First-principles data

PBEsol gives InPO4 in I41/amd a volume of 11.1 Å³/atom. Experiment gives InPO4 (Cmcm) a volume of 11.75 Å³/atom (diffraction). r²SCAN gives Li3(SO4)Br in P4/nmm a volume of 11.9 Å³/atom. PBE gives BaAuSb in P63/mmc a volume of 31.8 Å³/atom. Experimentally, it has a volume of 30.26 Å³/atom (293 K, diffraction). r²SCAN predicts that ScNiB4 in Cmmm has a volume of 8.7 Å³/atom. Experimentally, ScNiB4 (Pbam) has a volume of 8.84 Å³/atom (diffraction). PBEsol gives trigonal cesium lithium tungstate in P31c a volume of 19.3 Å³/atom. r²SCAN gives tetragonal Cu$_{2}$HfSi$_{2}$ in I4/mmm a volume of 14.0 Å³/atom. r²SCAN predicts that the praseodymium nickel germanide PrNi2Ge2 in I4/mmm has a volume of 16.9 Å³/atom. In the lab, PrNi2Ge2 (I4/mmm) shows a volume of 16.77 Å³/atom (diffraction). HSE06+D3 gives CdAlI4 in P-1 a volume of 36.9 Å³/atom. r²SCAN gives rhombohedral Hf$_{5}$Ga$_{2}$N$_{6}$ in R$\bar{3}$m a volume of 13.2 Å³/atom. r²SCAN gives rhombohedral AcGaO$_{3}$ in R$\bar{3}$c a volume of 12.3 Å³/atom. r²SCAN predicts that Fe2AsS3 in Pm has a volume of 14.2 Å³/atom. r²SCAN gives rhombohedral Al$_{2}$Co$_{2}$ZnO$_{7}$ in R3m a volume of 9.3 Å³/atom. r²SCAN predicts that orthorhombic AlAuBa$_{2}$ in Amm2 has a volume of 35.5 Å³/atom. r²SCAN predicts that monoclinic Bi$_{2}$CeCaO$_{6}$ in P2/m has a volume of 16.7 Å³/atom. r2SCAN+rVV10 predicts that KAgBr3 in R-3c has a volume of 29.3 Å³/atom. r²SCAN predicts that tetragonal ThMgAc$_{2}$O$_{6}$ in P4/mmm has a volume of 15.6 Å³/atom. HSE06+D3 predicts that rhombohedral Lu$_{2}$CaSe$_{4}$ in R$\bar{3}$m has a volume of 25.4 Å³/atom. r²SCAN predicts that rhombohedral Re$_{2}$V$_{2}$Al$_{2}$O$_{15}$ in R32 has a volume of 15.6 Å³/atom. r²SCAN predicts that SrCdZnF6 in Cmcm has a volume of 13.9 Å³/atom. HSE06 gives rhombohedral thorium nitride fluoride in R$\bar{3}$m a volume of 15.6 Å³/atom. r2SCAN+rVV10 predicts that Zr7Te5 in C2/m has a volume of 27.0 Å³/atom. r2SCAN+rVV10 gives ZnSnSb2 in I-42d a volume of 31.1 Å³/atom. PBE predicts that Cu3Sb4Se8 in Pm has a volume of 25.7 Å³/atom. r²SCAN gives monoclinic NaAuI$_{4}$O$_{12}$ in C2 a volume of 16.1 Å³/atom. In experiments on NaAuI4O12 (P1), the volume is 15.52 Å³/atom (293 K, diffraction). r2SCAN+rVV10 gives orthorhombic Ta$_{3}$BS in Cmcm a volume of 14.6 Å³/atom. optB86b-vdW predicts that GaAlP2 in P-4m2 has a volume of 20.6 Å³/atom. PBE gives tetragonal ThLa$_{3}$N$_{4}$ in P4/mmm a volume of 18.3 Å³/atom. r2SCAN+rVV10 predicts that KAg2TaS4 in I-42m has a volume of 22.0 Å³/atom. r2SCAN+rVV10 predicts that orthorhombic HgRu$_{2}$Ba$_{2}$As$_{2}$ in Amm2 has a volume of 26.0 Å³/atom. r²SCAN predicts that hexagonal barium aluminate in P6$_{3}$22 has a volume of 14.9 Å³/atom. In experiments on it, the volume is 14.88 Å³/atom (diffraction). r²SCAN predicts that LiMgAuSn in F-43m has a volume of 18.2 Å³/atom. When LiMgAuSn (F-43m) is measured, the volume is 16.89 Å³/atom (diffraction). r2SCAN+rVV10 gives rhombohedral AcLiTe$_{2}$ in R$\bar{3}$m a volume of 33.7 Å³/atom.